Calculated properties

pyrite-type PbO$_2$ by r2SCAN meta-GGA → a 5.367 Å
BiGaSr$_4$ in #15 by r2SCAN meta-GGA → a 10.44 Å, lattice parameter b 14.96 Å, cell parameter along the c axis 7.314 Å
Ruddlesden–Popper Ti$_2$Sr$_3$O$_7$ in #139, Pb substitutional on Ti, 1-in-4 replacement by DFT (PBEsol) → a 3.937 Å, cell parameter along the c axis 20.74 Å, average nearest-neighbor distance at the 6-coordinate dopant site 2.136 Å, atomic volume change ΔΩ/Ω$_0$ 4.862 %
ordered W$_{0.25}$Mo$_{0.75}$S$_{0.75}$Se$_{1.25}$ in #6, Sb substitutional on Se (site 4 of 5), 1-in-10 replacement by r2SCAN+D3(BJ) → a 5.654 Å, lattice parameter b 3.264 Å, cell parameter along the c axis 12.87 Å, average nearest-neighbor distance at the 3-coordinate dopant site 2.739 Å, atomic volume change ΔΩ/Ω$_0$ 1.138 %
CuRu$_3$Ta$_2$Ti$_2$ in #160, Pt substitutional on Cu, 1-in-4 replacement by r2SCAN meta-GGA → a 4.396 Å, cell parameter along the c axis 21.70 Å, average nearest-neighbor distance at the 8-coordinate dopant site 2.738 Å, atomic volume change ΔΩ/Ω$_0$ 0.792 %
Pd2Zn5 in P4/mbm by r2SCAN meta-GGA → a 8.742 Å, cell parameter along the c axis 2.733 Å, density ρ 8.584 g/cm³, mean NN distance 2.629 Å, shortest nearest-neighbor distance 2.625 Å
In4Se3S2 in C2/m by r2SCAN meta-GGA → a 13.40 Å, lattice parameter b 3.941 Å, cell parameter along the c axis 9.855 Å
YHBrI in #186, Cl substitutional on Br, 1-in-8 replacement by r2SCAN+D3(BJ) → a 3.901 Å, cell parameter along the c axis 14.72 Å, average nearest-neighbor distance at the 6-coordinate dopant site 2.818 Å, atomic volume change ΔΩ/Ω$_0$ -0.543 %
AlY$_8$ in #139 by DFT (PBEsol) → a 10.43 Å, cell parameter along the c axis 4.772 Å, density ρ 4.719 g/cm³, mean NN distance 3.362 Å, shortest nearest-neighbor distance 3.308 Å
UPbO4 in Pbcm by HSE06 hybrid DFT → a 5.588 Å, lattice parameter b 7.979 Å, cell parameter along the c axis 8.249 Å
Sn$_2$Pb$_3$MgS$_6$ in #156, Cl substitutional on S (site 6 of 6), 1-in-18 replacement by r2SCAN meta-GGA (remark: doubtful: the cells may differ in a second way, such as a distortion that only some of them made, so their differences needn't come from the stated change) → a 4.060 Å, cell parameter along the c axis 21.14 Å, average nearest-neighbor distance at the 6-coordinate dopant site 3.013 Å, atomic volume change ΔΩ/Ω$_0$ 2.746 %
NiLaGe$_3$ in #107, Al substitutional on Ge (5-fold site), 1-in-15 replacement by r2SCAN meta-GGA → a 4.400 Å, cell parameter along the c axis 9.708 Å, average distance from the dopant atom to the nearest neighboring atom 2.382 Å, atomic volume change ΔΩ/Ω$_0$ 0.005 %
A15 Cr$_3$Si by r2SCAN meta-GGA → a 4.472 Å [observed: a = 4.56 Å (cubic)]
Rh$_3$Y$_2$Si in #194 by r2SCAN meta-GGA → a 5.536 Å, cell parameter along the c axis 7.780 Å
W$_3$NbS$_5$Te$_3$ in #156, As substitutional on S (site 3 of 5), 1-in-15 replacement by r2SCAN+D3(BJ) → a 3.346 Å, cell parameter along the c axis 25.76 Å, average nearest-neighbor distance at the 3-coordinate dopant site 2.555 Å, atomic volume change ΔΩ/Ω$_0$ 0.078 %
Pb$_3$O$_4$ in #135, Al substitutional on Pb (6-fold site), 1-in-12 replacement by r2SCAN meta-GGA → a 8.748 Å, cell parameter along the c axis 6.476 Å, average nearest-neighbor distance at the 6-coordinate dopant site 1.959 Å, atomic volume change ΔΩ/Ω$_0$ -5.685 %
IrNaRb$_2$Br$_6$ in #12 by DFT (PBEsol) → a 12.70 Å, lattice parameter b 7.331 Å, cell parameter along the c axis 7.044 Å, density ρ 4.385 g/cm³, mean NN distance 2.730 Å, mean nearest-neighbour (NN) distance of rubidium for a coordination number of 9 3.604 Å
Ti$_2$CoS$_4$ in #12 by r2SCAN meta-GGA → a 12.48 Å, lattice parameter b 3.365 Å, cell parameter along the c axis 5.834 Å, density ρ 4.317 g/cm³, mean NN distance 2.338 Å, angle between the a and c axes of the conventional cell 117.3 deg [observed: b = 3.404 Å (neutron powder diffraction, on the paper's own axes)]
RhFe$_7$ in #229, Co substitutional on Rh, 1-in-4 replacement by DFT (PBEsol) → a 5.672 Å, average nearest-neighbor distance at the 8-coordinate dopant site 2.411 Å, atomic volume change ΔΩ/Ω$_0$ -1.434 %
ordered AlTe$_{0.25}$Se$_{0.5}$S$_{0.25}$ in #156 by rev-vdW-DF2 → a 3.801 Å, cell parameter along the c axis 16.48 Å
Al$_4$Pd$_4$Ca$_3$ in #121, Pt substitutional on Pd, 1-in-12 replacement by r2SCAN meta-GGA → a 7.714 Å, cell parameter along the c axis 7.713 Å, average nearest-neighbor distance at the 4-coordinate dopant site 2.502 Å, atomic volume change ΔΩ/Ω$_0$ -0.084 %
Pd$_2$Si in #225 by r2SCAN meta-GGA → a 5.691 Å
In₄GaAlSb₆ in No. 5, Sn-on-In substitution (Sn_In) (site 1 of 4), with 25% tin by r2SCAN meta-GGA → a 8.112 Å, lattice parameter b 24.25 Å, cell parameter along the c axis 3.230 Å, average nearest-neighbor distance at the 6-coordinate dopant site 3.088 Å, atomic volume change ΔΩ/Ω$_0$ 0.687 %
PtSeTe in #164, Bi substitutional on Te, doped with 25% bismuth by r2SCAN+D3(BJ) → a 3.910 Å, cell parameter along the c axis 10.34 Å, average nearest-neighbor distance at the 3-coordinate dopant site 2.717 Å, atomic volume change ΔΩ/Ω$_0$ 0.030 %
chalcopyrite ZnGeP2 in I-42d, Cr substituting for Zn, 1 in 8 by r2SCAN meta-GGA → a 5.458 Å, cell parameter along the c axis 10.72 Å, average nearest-neighbor distance at the 4-coordinate dopant site 2.377 Å, atomic volume change ΔΩ/Ω$_0$ 0.477 %
Sn$_4$Rh in #142 by r2SCAN meta-GGA → a 6.290 Å, cell parameter along the c axis 23.58 Å, density ρ 8.227 g/cm³, mean NN distance 2.746 Å, shortest nearest-neighbor distance 2.746 Å [observed: c = 22.8 Å (295 K, X-ray diffraction)]
chalcopyrite AlCuSe$_2$ in #122, Zn substitutional on Cu, 1-in-10 replacement by r2SCAN meta-GGA → a 5.626 Å, cell parameter along the c axis 11.11 Å, average nearest-neighbor distance at the 4-coordinate dopant site 2.492 Å, atomic volume change ΔΩ/Ω$_0$ 1.675 %
AlNiYb in #189 by r2SCAN meta-GGA → a 6.796 Å, cell parameter along the c axis 3.939 Å, density ρ 8.179 g/cm³, mean NN distance 2.665 Å, shortest nearest-neighbor distance 2.540 Å [observed: a = 6.961, c = 3.774 Å (hexagonal ZrNiAl type, 300 K, powder XRD)]
Ru$_3$Sc$_3$BP$_2$ in #189, Cu substitutional on Ru, doped with 16.7% copper by r2SCAN meta-GGA → a 6.523 Å, cell parameter along the c axis 3.454 Å, average nearest-neighbor distance at the 12-coordinate dopant site 2.702 Å, atomic volume change ΔΩ/Ω$_0$ 0.241 %
YCu2BiO2Se2 in P4mm, Zr substituting for Y, 1 in 4 by r2SCAN meta-GGA → a 3.882 Å, cell parameter along the c axis 8.847 Å, average nearest-neighbor distance at the 4-coordinate dopant site 2.133 Å, atomic volume change ΔΩ/Ω$_0$ -0.804 %
stannite ZnCu$_2$GeSe$_4$ in #121, Sb substitutional on Zn, 1-in-4 replacement by r2SCAN meta-GGA → a 5.690 Å, cell parameter along the c axis 11.17 Å, average nearest-neighbor distance at the 4-coordinate dopant site 2.775 Å, atomic volume change ΔΩ/Ω$_0$ 3.740 %
ordered Si$_{0.5}$Ge$_{0.3}$Sn$_{0.2}$ in #44 by r2SCAN meta-GGA → a 4.046 Å, lattice parameter b 4.049 Å, cell parameter along the c axis 28.79 Å